Calculated properties

1. trigonal Al2NbHf3C2 in P3m1, #156: PET-MAD-S 1.6 (machine-learned potential) lowest ω_opt(Γ) (< 0 if imaginary) 61.53 1/cm
2. triclinic Ga6AsP3Sb2 in P1, #1: DFT (r2SCAN) formation energy per atom -0.4 eV per atom
3. tetragonal AgGeSeF in P4/nmm, #129: SevenNet-0 (machine-learned potential) volume per atom 19 Å3/atom
4. Na4H4TeS3 in Cm: MACE-MPA-0+D3(BJ) (machine-learned potential) volume per atom 18 Å3/atom
5. AlIn3Si2S2 in C2: DSH computed direct band gap 1.633 eV
6. orthorhombic Ni2LaAsN in Cmcm, #63: hybrid DFT (HSE06) volume per atom 14 Å3/atom
7. BaCuSb in Cmcm: HISS computed band gap Eg 0.5 eV
8. monoclinic TlHg2LiSe2S2 in C2, #5: MS2 (remark: doubtful: it includes the strain energy of another functional's geometry) ΔE_mix vs. I-42m LiHg2TlS4 and I-42m LiHg2TlSe4 1.489 meV/atom
9. tetragonal NbNaRb2O4 in I-42m, #121: DFT-PBEsol bulk modulus 33 GPa
10. orthorhombic silver aluminum oxide, sheared by +2.4% between the [001] and [010] axes: DFT (r2SCAN) (remark: without LO-TO splitting) highest Γ-point phonon frequency 873 1/cm [experimental value: unstrained AgAlO2 (3-layer polytype, R-3m): highest zone-centre phonon = 711 cm⁻¹ (powder, Raman)]
11. Na2CdZn3AlGaS8 in P1: DFT-PBEsol formation energy per atom -0.9 eV per atom
12. tetragonal ordered Hf0.5Zr0.5TaGe in I4mm, #107, uniaxially strained by +1% along [110]: DFT-PBEsol lowest ω_opt(Γ) (< 0 if imaginary) 97.14 1/cm
13. cubic Ir4PtNb in F-43m, #216: hybrid DFT (HSE06) formation energy per atom 0.0 eV per atom
14. monoclinic niobium(V) oxide in C2/m, #12, uniaxially strained by +1.6% along [100]: DD-r²SCANH computed direct band gap 5.261 eV [experimental value: unstrained Nb2O5 (orthorhombic, Pbam): band gap = 3.5 eV]
15. cubic InIrZrMg in F-43m, #216: HISS computed band gap Eg 1.2 eV
16. Mg3ZnSi4As8 in P1: DFT (r2SCAN) mean bond length at the Zn site for 4-fold coordination 2.498 Å
17. tetragonal TaYAs in I4/mmm, #139, (001) in-plane biaxial strain of +2.25%: HSEsol (remark: doubtful: the k-mesh, or the interpolation on it, may be too coarse) electronic density of states near the Fermi level (within about 0.2 eV) 0.496 states/eV per atom
18. tetragonal GaZnIr2 in P4/mmm, #123: DFT-PBEsol (remark: doubtful) Fermi-surface average of vF 10.00 10⁵ m/s
19. rhombohedral bismuth(III) selenide in R-3m, #166, uniaxially strained by -4.5% along [0001]: r²SCAN+D3(BJ) (remark: without LO-TO splitting) highest Γ-point phonon frequency 182 1/cm [experimental value: unstrained Bi2Se3 (R-3m): highest zone-centre phonon = 174.5 cm⁻¹ (single crystal, Raman scattering)]
20. monoclinic indium antimonate in C2/m, #12: DFT-PBEsol formation energy per atom -1.4 eV per atom
21. orthorhombic ordered InP0.6As0.4 in Imm2, #44: DFT-PBEsol lowest ω_opt(Γ) (< 0 if imaginary) 45.76 1/cm, average lattice thermal conductivity at room temperature 26.12 W m-1 K-1, κl,avg (300 K, no isotope scattering) 26.19 W m-1 K-1
22. MoRhCu2 in P4/mmm: HISS (remark: doubtful: it relaxed to a cell whose proportions differ from the given one's by over 8%) volume per atom 13 Å3/atom
23. tetragonal ZrCs2Br5I in I4mm, #107, (100) in-plane biaxial strain of +0.8%: SevenNet-l3i5 (machine-learned potential) E(ε) − E(0) 0.256 meV/atom, average in-plane stress (tensile positive) 0.124 GPa
24. Pt4Al3Ga in Im-3m: DFT-PBEsol (remark: doubtful: the cell and its end members may not have kept one structure) ΔE_mix vs. Pm-3m PtAl and Pm-3m PtGa 7.192 meV/atom
25. palmierite (PbK2S2O8): hybrid DFT (HSE06) computed band gap Eg 6.0 eV
26. monoclinic NbTaBaO6 in Cm, #8: DFT-PBEsol Hill-averaged shear modulus GH 42.34 GPa, Hill-averaged Young's modulus 109.9 GPa, ω_max(Γ) of the simulation cell 834.9 1/cm, ΔE_mix vs. C2/m BaTa2O6 and C2/m BaNb2O6 -0.204 meV/atom, νH 0.298, vL (polycrystal) 4.931 km s⁻¹
27. monoclinic Be4Si3CN8 in C2, #5, ε = -3.6% along [001], all other strain components zero: DFT (r2SCAN) (remark: without LO-TO splitting) highest Γ-point phonon frequency 1099 1/cm
28. hexagonal SnPtMg2 in P63/mmc, #194: DFT-PBEsol lowest ω_opt(Γ) (< 0 if imaginary) 44.17 1/cm
29. tetragonal ordered GaAs0.75Sb0.25 in I-42m, #121: PET-OMat-S (machine-learned potential) formation energy per atom -0.3 eV per atom
30. rhombohedral GaYCO in R-3m, #166, uniaxially strained by -1.5% along [1-100]: DFT (r2SCAN) computed band gap Eg 1.0 eV
31. trigonal HgAsP in P3m1, #156: r²SCAN+rVV10+SOC volume per atom 25 Å3/atom
32. Lu2PtAl3 in R-3m, on the lattice of La2PtAl3: hybrid DFT (HSE06) electronic density of states near the Fermi level (within about 0.2 eV) 0.515 states/eV per atom